Calculated properties

We ran DFT-r2SCAN on tetragonal Ag₅BiF₈ (I4̄m2) and found that its dominant Raman mode frequency is 261 cm-1, its percentage of the total Raman spectral area in the strongest line is 27, its absolute Raman scattering efficiency of the strongest line is 150 ×10⁻⁹ per cm per sr, its Raman efficiency (total) is 560 ×10⁻⁹ per cm per sr and its average electronic dielectric constant is 3.75. When electrons in Ag2CdSnTe2Se2 (Fmm2) is calculated with r²SCAN + spin-orbit coupling (remark: The undoped crystal's own electrons and holes change the coefficient by 10 μV/K or more up to 10¹⁸ per cm³ at 300 K, up to 10¹⁹ at 600 K and up to 10¹⁹ at 900 K, and the second set's often at heavier doping and lower temperature too. Those values hang on the gap, and on giving electrons and holes the same relaxation time. r2SCAN usually makes a gap too narrow. HSE06 gives these bands a gap of 0.35 eV), the peak thermoelectric power factor per relaxation time at 600 K for a thermopower magnitude of 100 μV/K or more is 6.1 ×10¹⁰ W/(m K² s) and the peak thermoelectric power factor per relaxation time at 900 K for a thermopower magnitude of 100 μV/K or more is 16 ×10¹⁰ W/(m K² s). We ran DFT-r2SCAN on orthorhombic YNiGe₂ (Cmcm) and found that its energy below which phonons contribute half of the electrical resistivity at 77 K is 12 meV. When orthorhombic La₂AgBiS₅ (Pnma) is calculated with DFT-r2SCAN (remark: without LO-TO splitting), the highest phonon wavenumber at q = 0 (without LO–TO splitting) is 306 cm-1. We ran DFT-r2SCAN on orthorhombic RbAlF₄ (Pmmn) and found that its square root of the a-axis mean-square displacement of F at 298 K is 0.111 Å, its root mean square displacement (RMSD) of F along the crystallographic b axis at 298 K is 0.116 Å and its rms thermal displacement of F atoms parallel to c at 298 K is 0.124 Å. We ran r²SCAN + spin-orbit coupling on p-type carriers in yttrium aluminum garnet (Y₃Al₅O₁₂) and found that its maximum power factor divided by relaxation time at room temperature is 9.1 ×10¹⁰ W/(m K² s), its maximum power factor divided by relaxation time at 600 K is 12 ×10¹⁰ W/(m K² s) and its maximum power factor divided by relaxation time at 900 K is 12 ×10¹⁰ W/(m K² s). We ran DFT-r2SCAN on hexagonal Pd₂Ge (P6̄2m) and found that its mean linear expansion coefficient α at 100 K is 11.1 ppm/K, its mean linear expansion coefficient α at 200 K is 13.7 ppm/K, its mean linear expansion coefficient α at room temperature is 14.3 ppm/K, its mean linear expansion coefficient α at 400 K is 14.6 ppm/K, its mean linear expansion coefficient α at 500 K is 14.7 ppm/K and its mean linear expansion coefficient α at 700 K is 14.8 ppm/K. When orthorhombic MnTa₂O₆ (Pbcn) (at T = 300 K) is calculated with r²SCAN+U, the cubic force at classical thermal amplitudes (% of harmonic) is 15, the 4ph percentage of the scattering rate of heat-carrying modes is 3 and the wave-like tunneling share of κL in percent is 9. We ran r²SCAN+rVV10 on tetragonal MgAl₂Te₄ (I4̄2m) (at T = 300 K) and found that its cubic force at classical thermal amplitudes (% of harmonic) is 19, its 4ph percentage of the scattering rate of heat-carrying modes is 10 and its wave-like tunneling share of κL in percent is 1. We ran r²SCAN+rVV10 on rhombohedral C₈H₂₄O₁₂Si₈ (R3̄) and found that its maximum phonon frequency is 3136 cm-1, its phonon band center is 1026 cm-1, its Debye characteristic temperature from the first moment of the phonon spectrum is 1968 K, its largest phonon band gap is 1569 cm-1, its E_ZPE is 190.8 meV/atom and its specific heat at constant volume at 298 K is 1.10 J g⁻¹ K⁻¹. Measurements on Ni3Sn2S2 (R-3m) find a resistivity of 40 μΩ cm (polycrystal, 98% dense, 300 K, Linseis LSR3-800). When shandite-type Ni₃Sn₂S₂ is calculated with DFT-r2SCAN, the intrinsic resistivity at 300 K is 36.0 micro-ohm cm. When Cu2ZnSiSe2S2 (C2) is calculated with DFT-r2SCAN, the highest longitudinal-optic (LO) polar mode frequency is 502 cm-1.